Calculated properties

formula & space group & system & theory & remark & result & observed \\
\hline
Cs3AgO & P6_3/mmc & - & DFT (PBEsol) & - & mean electron mass 0.59 electron masses & - \\
TmNi4Ge12 & Im-3 & - & DFT (PBE) & - & energy of formation -0.17 eV per atom & - \\
Lu4Ni13B4 & Cmmm & - & DFT (PBE) & - & largest spin moment on one atom 0.000 μB & - \\
anhydrite (CaSO4) & Cmcm & - & DFT (PBEsol) & without LO-TO splitting & top optical phonon 1126 cm⁻¹ & highest zone-centre phonon 1160 cm⁻¹ (Raman) \\
IrCo3GeSi3 & Pm & - & DFT (PBEsol) & - & net moment 0.05 μB per atom & - \\
ordered PbZr0.5Ti0.5O3 & P4mm & biaxially strained by -2% in the (001) plane & SevenNet-l3i5+D3(BJ) (machine-learned potential) & - & volume 13.8 Å³ per atom & - \\
CrTaS4 & P-6m2 & - & DFT (PBE) & doubtful: it includes the strain energy of another functional's geometry & energy of formation -0.88 eV per atom & - \\
CoNiSi2 & P4/mmm & - & PET-OMat-S (machine-learned potential) & - & lowest optical phonon at the zone centre (negative if imaginary) 106.2 cm⁻¹ & - \\